## KHgBr₃ (space group R3̄c)
PET-OMat-S (machine-learned potential) results
heat of formation: -1.07 eV per atom
experiment: KHgBr3 (phase not stated): formation enthalpy = -550.2 kJ/mol

## La₂NiO₄ (space group Fmmm)
PBEsol results
atomic volume: 13.0 Å³ per atom
experiment: La2NiO4 (Cmce): volume = 13.47 Å³/atom (diffraction)

## Ga₆AlSb₇ (space group Imm2), at 6 GPa
PBEsol results
atomic volume: 26.1 Å³ per atom

## boron nitride, two-dimensional crystal, in-plane ε_xx = ε_yy = -1%
PBEsol results
electron affinity χ: 1.14 eV